Task: estimate the MVS result for Ag3Au5Al6 (space group Amm2) (at a pressure of 2.5 GPa) (remark: doubtful).
Answer: density of states within about 0.4 eV of the Fermi level 0.194 states/eV per atom

Q: What does PBEsol+DMFT give for TiBi4 (space group Ibam)?
A: The largest lasting moment of a d shell in the paramagnet is 0.217 μB, the largest instantaneous moment of a d shell is 1.673 μB and the mass enhancement of the quasiparticles is 1.104.

In the lab, Co4N (Pm-3m) shows an ordered moment of 1.75 μB (film, for Co, 17 K, polarised neutron reflectivity at 0.5 T).
Task: estimate the SCAN result for Co4N (space group Pm-3m) (uniaxially strained by +2% along [001], zero transverse strain).
Answer: density of states within about 0.2 eV of the Fermi level 0.973 states/eV per atom, spin polarisation near the Fermi level -78.29 % and largest spin moment on one atom 2.056 μB

Measurements on unstrained FeCo2Ge (full-Heusler, Fm-3m) find a saturation moment per atom of 1.385 μB.
Q: What does WC give for FeCo2Ge (space group P4/mmm) ((001) in-plane biaxial strain of +1.6%)?
A: The net moment is 1.33 μB/atom.

Task: estimate the r2SCAN result for Mn2PtNiN (space group P4/mmm) (at a pressure of 10 GPa).
Answer: net moment 1.64 μB/atom

Q: What does GAM give for In5AlP6 (space group C2/m) (remark: doubtful: this method may have relaxed the cell to another structure than the given one)?
A: The volume is 21.5 Å³/atom.

Task: estimate the optPBE-vdW result for Sr2HfSnSe6 (space group P4mm).
Answer: energy of formation -1.11 eV/atom

Task: estimate the r2SCAN result for TaMnAl2 (space group P4/mmm) (at the lattice parameters of VMnAl2).
Answer: density of states within about 0.2 eV of the Fermi level 0.465 states/eV per atom, spin polarisation near the Fermi level -14.24 % and largest spin moment on one atom 2.924 μB

Task: estimate the PBEsol+DMFT result for WCrNi6 (space group Pmm2) (-1% uniaxial strain along [010]).
Answer: largest lasting moment of a d shell in the paramagnet 1.667 μB, largest instantaneous moment of a d shell 2.627 μB and mass enhancement of the quasiparticles 2.043

Q: What does HSE06 give for Co2NiIr2Al5 (space group P-1) (P-1 configuration) (remark: doubtful: it includes the strain energy of another functional's geometry)?
A: The energy of formation is -0.77 eV/atom.

Q: What does r2SCAN give for Fe2ZnAl (space group I4/mmm) (spins antiparallel between neighbouring (110) planes)?
A: The net moment is 0.17 μB/atom.

Q: What does MACE-MPA-0 (machine-learned potential) give for Mn2Fe2Co3 (space group Cm)?
A: The lowest optical phonon at the zone centre (negative if imaginary) is 60.96 cm⁻¹.